Computed values

1. AsCo7Si16 in Fm-3m: r²SCAN density 4.97 g cm⁻³, energy relative to competing phases 71 meV per atom, atomization energy per atom 4.90 eV/atom, D(EF) 0.19 per eV per atom
2. LaAlS3 in Pnma: HSE06 calculated Eg^dir 1.44 eV, calculated electronic band gap Eg with SOC included 1.43 eV
3. Ag2O7P2 in C2/m: r²SCAN total magnetic moment per atom 0.00 Bohr magnetons per atom
4. In4S4Si in Pa-3: r²SCAN total magnetic moment per atom 0.00 Bohr magnetons per atom
5. Al2SiTe in I-42d, Cl(i): r2SCAN, against HSE06's band edges donor ionisation energy (EC − ED) 0.57 eV, EA − EV 1.02 eV, deepest defect transition level, from the nearer of the VBM and CBM 0.57 eV
6. NbRh in Pmma, (100) surface plane, slab: large: the study of adsorption in BEEF-vdW (on RPBE's structures) BEEF-vdW ensemble uncertainty in the H adsorption energy 0.06 eV
7. BiTe3Zr4 in P-6m2, (10-10) surface plane: r²SCAN specific surface energy 0.80 J/m2
8. KSr2Si4O10F in P21/c: r²SCAN shear modulus of elasticity 26 GPa, modulus of elasticity 69 GPa
9. Ag2MgSSe3Si in Pc: HSE06 calculated Eg 2.42 eV
10. BaCoO5Sm2 in Immm, (013) surface plane: r2SCAN+U (remark: with the H2O split) adsorption energy of H2O at a cation site -1.60 eV, adsorption energy difference (H2O minus NH3) at a metal or metalloid cation site -0.81 eV
11. As3GeRh4 in Pm: r²SCAN K0 176 GPa
12. MnRu5Sc6 in Immm, (112) surface plane: r²SCAN specific surface energy 1.82 J/m2
13. chalcopyrite AgGaS2 in I-42d: PBEsol atomic volume 21.0 Å³/atom; vs experimental value: volume 21.15 Å³/atom (diffraction)
14. BaCa2MgSi2O8 in P-3, (01-11) surface: r²SCAN specific surface energy 1.11 J/m2
15. AuI3La4O4 in Amm2: r2SCAN+rVV10 density 6.81 g cm⁻³, energy relative to competing phases 39 meV per atom, atomization energy per atom 5.91 eV/atom
16. S2TeZn3 in Cmc2_1: G₀W₀@r2SCAN (with r2SCAN's spin-orbit coupling added) minimum vertical band gap from one-shot GW with spin-orbit coupling 3.09 eV, calculated ΔEg (direct minus fundamental, SOC-corrected G0W0) 0.00 eV
17. BeI5Y4 in C2/m: r²SCAN shear modulus of elasticity 17 GPa, modulus of elasticity 42 GPa
18. Cr5B3 in I4/mcm, (213) surface: the study of adsorption in HSE06 (starting from r2SCAN's structures) adsorption energy E_ads of H at the HSE06 level -1.13 eV
19. BaBiPd2Sb in P2_1/m: r2SCAN+rVV10 total magnetic moment per atom 0.00 Bohr magnetons per atom
20. As2CuO6 in C2/m: r2SCAN+U+rVV10 total magnetic moment per atom 0.00 Bohr magnetons per atom
21. AgCd2InSe4 in I-42m, temperature: 300: Boltzmann equation in the hybrid HSE06 HSE06-BTE ⟨κl⟩ at 300 K 3.05 W/m·K, lowest principal lattice thermal conductivity (LTC) at 300 K from an HSE06 phonon BTE calculation 3.02 W/m·K, κL anisotropy (max/min) at 300 K from the HSE06 phonon BTE 1.03, mean ratio of phonon linewidth to phonon frequency at 300 K from the Boltzmann equation with HSE06 force constants 3.68 %, relative coherence contribution to the lattice thermal conductivity at 300 K (BTE, HSE06) 3.36 %
22. Ge12Si52C in Cmm2, no spin: r²SCAN atomic volume 20.4 Å³/atom
23. CuZn2GaTe4 in I-42m: the study of doping limits (r2SCAN+rVV10, against HSE06's band edges) depth of the n-type pinning level below the bottom of the conduction band 0.91 eV, Fermi-level limit for hole doping, measured upward from the top of the valence band 0.05 eV
24. Cd2V2O7 in C2/m: r²SCAN density 4.71 g cm⁻³, energy relative to competing phases -41 meV per atom, atomization energy per atom 5.02 eV/atom